[optB86b-vdW] PbTi2GeO6 (Fm-3m), at 8 GPa: theoretical min. direct gap = 1.782 eV
[WC] SbTaO4 (Cmc21): theoretical min. direct gap = 2.938 eV [measured: SbTaO4 (Pna21): band gap = 3.7 eV (powder, diffuse reflectance)]
[r²SCAN] Ga4Al3Sb4As3 (Imm2): theoretical min. direct gap = 0.824 eV
[HSE] HfPt2Se5Te (Cm): theoretical min. direct gap = 1.091 eV